4H-Ge, +2.4% biaxial strain in the (0001) plane by GGA-PBE -> cell volume per atom 24.9 Å³/atom [experiment: unstrained Ge (Fd-3m): volume 22.64 Å³/atom (298 K, diffraction)]
hcp Al (P63/mmc) by PET-MAD-S 1.6 (machine-learned potential) -> cell volume per atom 16.0 Å³/atom [experiment: Al (Fm-3m): volume 16.60 Å³/atom (diffraction)]
Cd$_5$PbS$_2$Se$_4$ (Cm, #8) by r²SCAN -> cell volume per atom 29.1 Å³/atom
CsPbICl2 (P4/mmm) by r²SCAN -> cell volume per atom 41.4 Å³/atom
AlAgS$_2$ (P3m1, #156), +1% uniaxial strain along [1-100] by AM05 -> cell volume per atom 18.0 Å³/atom [experiment: unstrained AlAgS2 (P3m1): volume 18.14 Å³/atom (diffraction)]
SnGeSe$_2$ (Pmc2$_1$, #26) by r2SCAN+rVV10 -> cell volume per atom 25.4 Å³/atom
ZrCu (R$\bar{3}$m, #166) by GGA-PBEsol -> cell volume per atom 17.4 Å³/atom
ZrSSe (P2$_1$/m, #11) by DFT-LDA -> cell volume per atom 22.3 Å³/atom
TaNb3Sb4 (Pmm2) by GGA-PBE -> cell volume per atom 21.4 Å³/atom
LaBi3O8 (Cm), +4.5% biaxial strain in the (100) plane by GGA-PBEsol -> cell volume per atom 15.7 Å³/atom
Rb$_4$HCl$_3$ (P4/mmm, #123), -0.5% biaxial strain in the (100) plane by PET-MAD-S 1.6 (machine-learned potential) -> cell volume per atom 34.5 Å³/atom
NbBiLi$_2$O$_6$ (R3, #146) by PET-OMat-S (machine-learned potential) -> cell volume per atom 11.6 Å³/atom
In2GaAlO6 (Cm), -0.8% uniaxial strain along [010] by PET-OMAD-S+D3(BJ) (machine-learned potential) -> cell volume per atom 11.3 Å³/atom
AuNiSi$_4$ (P4/mmm, #123), at 1.5 GPa by PET-OMat-S (machine-learned potential) -> cell volume per atom 15.8 Å³/atom
Ta$_2$ZrHfSi$_4$ (Pmm2, #25) by MACE-MPA-0 (machine-learned potential) -> cell volume per atom 16.8 Å³/atom
GaAlPAs (P3m1), -1% biaxial strain in the (0001) plane by GFN1-xTB (tight binding) -> cell volume per atom 22.1 Å³/atom